Computed values

When a sheet of TaNbSe2S2I4 (+3% uniaxial strain in its plane, at right angles to a shortest lattice vector) is calculated with DFT (PBE), the ionization potential (IP) is 5.06 eV.
When Ba2SrTi3O9 in P-3m1 is calculated with DFT (PBEsol), the frequency of the lowest Γ-point optical mode (negative values denote imaginary frequencies) is -151.1 cm-1, the average high-frequency dielectric constant is 6.596 and the static refractive index n(0) averaged over directions is 2.568.
When ZrSn2S2Se4 in P3m1 is calculated with rev-vdW-DF2, the E_f is -0.73 eV atom⁻¹.
We ran mBJ on In2BP2As in Imm2 and found that its theoretical minimum direct band gap is 1.324 eV.
We ran SevenNet-l3i5 (machine-learned potential) on AuCuSn8 in C222 ((001) biaxial strain, ε = -1%) and found that its strain energy E_s is 0.953 meV/atom and its ⟨σ_∥⟩ (tension positive) is -0.606 GPa.
When MoSeTe in P63mc ((0001) biaxial strain, ε = -1%) is calculated with PBE+D3(BJ), the cell volume per atom is 21.5 Å^3/atom.
When Pt5RuGe2Si in Pm ((100) biaxial strain, ε = +2%) is calculated with DFT (PBE), the a-axis length is 6.261 Å, the b-axis lattice constant is 3.830 Å, the cell length c is 6.597 Å, the calculated density is 14.79 g/cm^3, the average nearest-neighbour interatomic distance is 2.443 Å and the shortest Si nearest-neighbour distance is 2.353 Å.
We ran HSE06@PBE on Li2TaNbO6 in R-3 and found that its theoretical minimum direct band gap is 4.845 eV.
When ordered W0.5Mo0.5N in P3m1 ((0001) biaxial strain, ε_∥ = +2.4%, ε_⊥ = 0) is calculated with PET-MAD-S 1.6 (machine-learned potential), the strain energy E_s is 18.22 meV/atom and the ⟨σ_∥⟩ (tension positive) is 10.02 GPa.
When ordered Ge0.4Si0.6C in R3m is calculated with MACE-MPA-0 (machine-learned potential), the cell volume per atom is 11.7 Å^3/atom.
When Zr2CoNiIn in Cmmm is calculated with PET-OMat-S (machine-learned potential) (remark: without LO-TO splitting), the highest optical phonon frequency at Γ is 238 cm-1.
When AlBP2 in C2/m is calculated with rev-vdW-DF2, the DOS near E_F (about ±0.2 eV) is 0.049 states/eV per atom.
We ran PET-OMat-S (machine-learned potential) on NaN3 in C2/m and found that its cell volume per atom is 15.1 Å^3/atom.
When In2Al2S5O in C2 (+2% [100] uniaxial strain) is calculated with r2SCAN meta-GGA, the electron effective mass is 0.18 mₑ.
We ran Stillinger-Weber (force field) on ordered HgS0.5Se0.5 in P3m1 (remark: without LO-TO splitting) and found that its highest optical phonon frequency at Γ is 341 cm-1.
We ran r2SCAN meta-GGA on SrBaZr2O6 in Pmm2 (remark: doubtful: it includes the strain energy of another functional's geometry) and found that its E_f is -3.61 eV atom⁻¹.
When NiCu2Zn in P4/mmm is calculated with DFT (PBE), the cell volume per atom is 12.0 Å^3/atom. When NiCu2Zn (P4/mmm) is measured, the volume is 12.01 Å³/atom (diffraction).
When L12 FeNi3 in Pm-3m ((001) biaxial strain, ε = +2%) is calculated with DFT (PBEsol), the theoretical bandgap is 0.00 eV.
We ran DFT (PBEsol) on Ir2Pd in I4/mmm (-3% [001] uniaxial strain) and found that its DOS near E_F (about ±0.2 eV) is 1.256 states/eV per atom.
We ran MACE-MPA-0 (machine-learned potential) on NbV3O8 in Cmmm and found that its cell volume per atom is 11.0 Å^3/atom.
We ran DFT (PBEsol) on SiWO5 in Amm2 and found that its E_f is -2.14 eV atom⁻¹.
We ran MACE-MPA-0 (machine-learned potential) on MgZnGe2O6 in Cm and found that its cell volume per atom is 11.2 Å^3/atom.
When 27R-SiC in R3m (+1% biaxial strain in the (0001) plane) is calculated with DFT (PBEsol), the electron effective mass is 0.38 mₑ. In experiments on unstrained SiC (alpha, wurtzite, P63mc), the electron mass is 0.6 m_e (300 K).
We ran DFT (PBE) on HfCoSiGe in Pm (remark: doubtful: it includes the strain energy of another functional's geometry) and found that its E_f is -0.34 eV atom⁻¹.